Computed values

| formula | symmetry | case | theory | volume per atom [A^3/atom] | expt. |
|---|---|---|---|---|---|
| Ag2CuAl2 | R3m, no. 160 | - | DFT-PBEsol | 15.3 | - |
| KLi2CuO2 | I4mm | - | DFT-PBEsol | 13.0 | - |
| stannic oxide (SnO2) | C2, no. 5 | -1% equibiaxial strain in (001) | DFT-PBEsol | 26.7 | unstrained SnO2 (P42/mnm): volume = 11.97 Å³/atom (diffraction) |
| PdTeSe | C2/m, no. 12 | uniaxial [010] strain of -0.75% | PET-OMat-S (machine-learned potential) | 22.8 | - |